Calculated properties

| formula | symmetry | case | functional | remark | result | expt. |
|---|---|---|---|---|---|---|
| BaPtGe₂As | I4mm, tetragonal | - | r²SCAN | - | magnetic moment per atom 0.00 Bohr magnetons per atom | - |
| ZnVF₆ | P1̄, triclinic | - | r²SCAN+U | - | V/N 12.3 Å3/atom | - |
| Mg₃PoSe₂ | P6₃/mmc, hexagonal | - | r²SCAN+rVV10 | - | magnetic moment per atom 0.00 Bohr magnetons per atom | - |
| LiBa₂IrO₆ | Fm3̄m, cubic | - | r²SCAN | - | formation enthalpy -2.04 eV per atom | - |
| lutetium oxysulfate (Lu₂O₂(SO₄)) | C2/c, monoclinic | - | r²SCAN+rVV10 | - | formation enthalpy -2.96 eV per atom | - |
| Eu₂SiSe₄ | P2₁/m, monoclinic | - | r²SCAN+U, with Eu²⁺ and U = 5 eV | - | energy gap E_g including the 4f states at the r2SCAN+U level 1.83 eV | - |
| CsLuSeBr₂ | Pnma, orthorhombic | - | r²SCAN+rVV10 | - | mass density 5.53 g/cm^3; signed distance to the hull of all other phases (positive above) 13 meV/atom; atomization energy per atom 4.31 eV per atom | - |
| CsTaWO6 | Ima2 | temperature: 1200 | PET-MAD, by heating in classical dynamics | - | T_s (first symmetry-changing transition of the MD-averaged structure, universal ML potential) 712 K | - |
| Lu₂HfRe₅Al | C2/m, monoclinic | - | r²SCAN | - | V/N 17.6 Å3/atom | - |
| α-bismuth triborate | - | - | r²SCAN | - | mass density 4.93 g/cm^3; signed distance to the hull of all other phases (positive above) 12 meV/atom; atomization energy per atom 6.09 eV per atom | density 4.9 g/cm³ |
| β-lithium metatitanate | C2/c, monoclinic | (133̄) surface | r²SCAN | - | surface energy σ 0.86 J/m^2 | - |
| HfNb₂O₇ | R3̄m, rhombohedral | - | PBE | - | formation enthalpy -2.90 eV per atom | - |
| hexagonal PuH3 | P63/mmc | - | r²SCAN | - | V/N 10.4 Å3/atom | - |
| LiCoF₄ | Cc, monoclinic | - | r²SCAN | - | max. AM spin splitting 0.34 eV; avg. altermagnetic splitting ΔE_avg 0.042 eV; E(lowest non-altermagnetic order) − E(lowest altermagnetic order) 14.4 meV per magnetic atom | - |
| CsInBr₃ | P2₁/c, monoclinic | - | r²SCAN+rVV10 | - | formation enthalpy -1.41 eV per atom | - |
| BiCdO₂Cl | I4mm, tetragonal | - | r²SCAN+rVV10 | - | V/N 17.6 Å3/atom | BiCdO2Cl (P21/m): volume 18.65 Å³/atom (293 K, diffraction) |
| CsNaTl₂Be₂F₈ | P3m1, trigonal | - | HSE06 | - | calculated energy band gap 5.99 eV | - |
| MgNb₂N₄ | Fd3̄m, cubic | - | r²SCAN | - | V/N 12.2 Å3/atom | - |
| Eu2RhPt | Amm2 | - | r²SCAN | - | calculated energy band gap 0.00 eV | - |
| double perovskite La₂NiIrO₆ | - | - | r²SCAN | - | V/N 12.4 Å3/atom | - |
| BaMg₅Sb₄ | P3̄m1, trigonal | - | HSE06 | - | calculated E_g (direct) 1.64 eV | - |
| Mn2Ni2GeAs | P-6m2 | - | r²SCAN | - | site magnetic moment (max.) 3.79 μB; magnetization 0.00 T; magnitude of the spin polarization at the Fermi level 0.0 %; energy advantage of parallel spin alignment over the best alternative arrangement -37 meV per magnetic atom | - |
| Sr₂Rh₃ZnP₄ | C222, orthorhombic | - | r²SCAN | - | modulus of rigidity 30 GPa; E-modulus 80 GPa | - |
| ThPt3 | Pm-3m | - | PBE | - | V/N 19.0 Å3/atom | - |
| Cs2TcBr4Cl | P4/mmm | - | r²SCAN+rVV10 | - | V/N 36.0 Å3/atom | - |
| Na₂MnCl₄ | Pbam, orthorhombic | - | a study of an altermagnet's splitting in HSE06 (with r²SCAN+U+rVV10's k-mesh correction) | - | average altermagnetic spin splitting (HSE06) 0.003 eV | - |
| Fe15Ni | R-3m | - | r²SCAN | - | site magnetic moment (max.) 2.81 μB; magnetization 2.53 T; magnitude of the spin polarization at the Fermi level 62 %; energy advantage of parallel spin alignment over the best alternative arrangement 95 meV per magnetic atom | - |
| K2Fe4O7 | P-31m | - | PBE | - | magnetic moment per atom 0.00 Bohr magnetons per atom | - |
| Ba₂Ir₂Pt₂B | Imm2, orthorhombic | - | r²SCAN | - | bulk modulus 118 GPa | - |
| NaPrFe₂O₅ | P2₁2₁2₁, orthorhombic | - | r²SCAN | 4f levels left out | calculated E_g (direct) 1.49 eV | - |
| CuInAs₂S₆ | P31c, trigonal | - | r²SCAN+rVV10 | - | calculated energy band gap 1.21 eV | - |
| NiAs-type vanadium phosphide | - | no spin | r²SCAN | - | bulk modulus 177 GPa | - |